With DFT (r2SCAN), we obtain for monoclinic AgO4Se (#15) a volume of 15 Å3/atom.
With DFT (r2SCAN), we obtain for the (11-3) surface of Ni3ZnB2 (C2/m) (no spin) a WF of 5.1 eV.
Calculations on AuGaTe2 (Ibam) with r2SCAN+rVV10 yield a magnetic moment per atom of 0.0 μB/atom.
With isotropic Eliashberg theory in r2SCAN, we obtain for orthorhombic AsS2Sc3 (#71) a Tc from the isotropic Eliashberg equations using r2SCAN with any SOC correction applied of 0.6 K.
With r2SCAN+rVV10, we obtain for monoclinic STeZn2 (#8) an a-axis lattice thermal conductivity at room temperature (r2SCAN, phonon BTE) of 10.22 W/m·K, a lattice contribution to the thermal conductivity along b at room temperature (Boltzmann transport, r2SCAN meta-GGA) of 12.46 W/m·K, a c-axis κ_lat at room temperature from first-principles Boltzmann transport (r²SCAN) of 10.62 W/m·K, a phonon MFP at 50% of cumulative κL at room temperature from the Boltzmann transport equation with r2SCAN of 154.6 nm, a κL (avg., isotopically pure, 300 K, r2SCAN-BTE) of 11.60 W/m·K and a r2SCAN BTE 4ph share of heat-carrying phonon scattering at room temperature of 16.0 %.
With r2SCAN+D4, we obtain for smirnite (Bi2O5Te) a magnetic moment per atom of 0.0 μB/atom.
With DFT (r2SCAN), we obtain for tetragonal MnSiTb (#129) (wavelength: 633, thickness: 10) a CIELAB b* of 4, a CIE 1976 a,b chroma of 4, a solar absorptance of a flat surface of 51 %, a daylight transmittance at a film thickness of 10 nm of 26 %, a hyperbolic bandwidth of 0.00 eV and a reflectance difference between polarizations at 633 nm of 6 points.
With r2SCAN+rVV10, we obtain for Ti2TaCo (Fm-3m) a shear elastic modulus of 49 GPa and a modulus of elasticity of 132 GPa.
Calculations on monoclinic O9V4Zn2 (#15) with r2SCAN+U yield a heat of formation of -2.3 eV/atom.
With r2SCAN+rVV10, we obtain for CrPSe2S2 (C2/m) a computed band-gap energy of 0.8 eV.
With DFT (r2SCAN), we obtain for rhombohedral GeO2V (#166) a computed band-gap energy of 0.0 eV.
In experiments on S2Si (I-42d), the volume is 21.34 Å³/atom (diffraction). With HSE06+D3, we obtain for hexagonal S2Si (#186) a volume of 17 Å3/atom.
With DFT (r2SCAN), we obtain for the hexagonal Hf5Sn3 (10-11) surface (#193) a specific surface energy of 1.7 J/m^2.
With DFT (r2SCAN), we obtain for rhombohedral Cu3KTe3 (#148) a shear elastic modulus of 10 GPa and a modulus of elasticity of 27 GPa.
As measured, CdSiP2 (I-42d) has a density of 4 g/cm³ (chalcopyrite). Calculations on CdSiP2 (I-42d) with DFT (r2SCAN) yield a ρ of 3.97 g cm⁻³, a signed distance to the hull of all other phases (positive above) of -114 meV/atom and an E_coh per atom of 3.42 eV/atom.
Calculations on AgMg2GaSe4 (I-42m) with phonons at Γ and the response to a field (r2SCAN+rVV10) yield a static dielectric constant used in AMSET of 7.9 and an effective energy of the polar optical phonons of 34 meV.